Simulation summary

crystal	space group	system	functional	remark	result	experiment
tetragonal Ba3O4Pt	I4/mmm, no. 139	-	PET-MAD-S 1.6 (machine-learned potential)	-	frequency of the lowest Γ-point optical mode (negative values denote imaginary frequencies) -29.31 cm⁻¹	-
monoclinic Au3Br6CsNa2	C2/m, no. 12	-	vdW-DF-cx	-	theoretical minimum direct band gap 2.932 eV	-
hexagonal Ge2Pd6Si	P-6, no. 174	-	HSE06	-	heat of formation -0.77 eV/atom	-
tetragonal Co2VZn	P4/mmm, no. 123	+3% shear deformation between [110] and [001]	PET-OMat-S (machine-learned potential)	-	elastic strain energy 2.964 meV atom⁻¹; shear stress component 2.663 GPa	-
CuHg2GaS4	I-4	-	PET-OMat-S (machine-learned potential)	-	modulus of rigidity (Hill average) 24.12 GPa; modulus of elasticity (Hill average) 63.85 GPa; single-crystal elastic constant C11 80.44 GPa; single-crystal elastic constant C12 51.45 GPa; single-crystal elastic constant C13 50.56 GPa; single-crystal elastic constant C33 77.07 GPa	-
tetragonal HgLaOP	P4/nmm, no. 129	-	r²SCAN	-	frequency of the lowest Γ-point optical mode (negative values denote imaginary frequencies) 18.99 cm⁻¹	-
triclinic AuHfInNb3	P1, no. 1	-	PET-MAD-S 1.6 (machine-learned potential)	-	frequency of the lowest Γ-point optical mode (negative values denote imaginary frequencies) 54.93 cm⁻¹	-
rhombohedral Nb3Ti2	R-3m, no. 166	-	GGA-PBEsol	-	incompressibility 154 GPa	-
trigonal AgF6GeTl	P312, no. 149	-3% biaxial strain parallel to (0001)	mBJ	-	theoretical minimum direct band gap 4.769 eV	-
orthorhombic IrNiPtV	Pmmm, no. 47	-	r²SCAN	doubtful	incompressibility 268 GPa	-
PdNiSi	P4/nmm	on the lattice of PdNiGe	LDA	-	DOS near EF (about ±0.2 eV) 0.146 states/eV per atom	-
Ag2Cu2TiTe4	I-42m	+1.5% biaxial strain in the (001) plane	r²SCAN	-	elastic strain energy 2.220 meV atom⁻¹; direction-averaged in-plane stress σip (positive for tension) 0.877 GPa	-
In3AlP4	I-42m	-	HSE06	-	theoretical minimum direct band gap 2.006 eV	In3AlP4 (alloy, P63mc): band gap 2.05 eV (nanostructure, 300 K, cathodoluminescence)
rhombohedral BrIPb	R-3m, no. 166	-	HSE06+D3	-	theoretical minimum direct band gap 2.982 eV	-
Cu2In2SO3	Cm	-	SevenNet-0 (machine-learned potential)	-	heat of formation -0.92 eV/atom	-
Sc2AlN3	I4/mmm	+0.75% uniaxial strain along [001]	r²SCAN	-	elastic strain energy 0.561 meV atom⁻¹; uniaxial tensile stress (negative in compression) 2.439 GPa	-
Sr2AgIn3	Cm	-	r²SCAN	-	heat of formation -0.53 eV/atom	-
rhombohedral As3B5PSb	R3m, no. 160	-	r²SCAN	-	hole effective mass mh* harmonically averaged over directions 0.276 m_0	-
orthorhombic ordered In0.75Al0.25As0.75Sb0.25	Pmm2, no. 25	at 1.5 gigapascals	CHGNet 0.3.0 (machine-learned potential)	doubtful: it relaxed to a cell whose proportions differ from the given one's by over 8%	atomic volume 28.1 Å³ per atom	-
tetragonal AlAu6Pd	I4/mmm, no. 139	-	PET-OMat-S (machine-learned potential)	-	heat of formation -0.22 eV/atom	-
orthorhombic CN2Nb4Si	Pmm2, no. 25	-	GGA-PBEsol	-	frequency of the lowest Γ-point optical mode (negative values denote imaginary frequencies) 102.1 cm⁻¹	-
trigonal Au2BaMgZn2	P-3m1, no. 164	at the lattice parameters of BaMgAu2Al2	HSE06	-	theoretical band gap Eg 0.00 eV	-
tetragonal InNaS2	I-42d, no. 122	-	HSEsol+SOC	-	atomic volume 25.9 Å³ per atom	InNaS2 (R-3m): volume 20.76 Å³/atom (diffraction)
monoclinic Ag2CO3	-	-	r²SCAN	-	atomic volume 12.5 Å³ per atom	volume 12.57 Å³/atom (diffraction)
orthorhombic Al2Ti	Cmcm, no. 63	-	r²SCAN	-	atomic volume 16.0 Å³ per atom	Al2Ti (Cmmm): volume 16.09 Å³/atom (diffraction)
L12 MnNi3	Pm-3m	-1% uniaxial strain along [001]	HSE06	-	DOS near EF (about ±0.2 eV) 0.306 states/eV per atom; spin polarization P close to the Fermi level -22.17 %; maximum spin magnetic moment on a single atom 3.943 μ_B; elastic strain energy 0.277 meV atom⁻¹; uniaxial tensile stress (negative in compression) -0.823 GPa	unstrained MnNi3 (Pm-3m): ordered moment 3.18 μB (powder, for Mn, ordered, W = 0.905, neutron diffraction)
trigonal ordered LiBa0.5Sr0.5Sb	P-3m1, no. 164	-	RPA@r2SCAN	-	heat of formation -1.12 eV/atom	-
rhombohedral Au2InSb	R-3m, no. 166	-	GGA-PBEsol	-	frequency of the lowest Γ-point optical mode (negative values denote imaginary frequencies) 78.89 cm⁻¹	-
tetragonal Cu2Zr3	I4/mmm, no. 139	at 4 gigapascals	HSE06	-	atomic volume 18.0 Å³ per atom	-
tetragonal AlHfY	P4/nmm, no. 129	-	optB88-vdW	-	atomic volume 24.2 Å³ per atom	-
cubic CaF6MgRb2	Fm-3m, no. 225	-	r2SCAN+D3(BJ)	-	effective mass of electrons 0.48 m_0	-
Lu2YBiO6	R3	-	GGA-PBEsol	-	atomic volume 14.3 Å³ per atom	-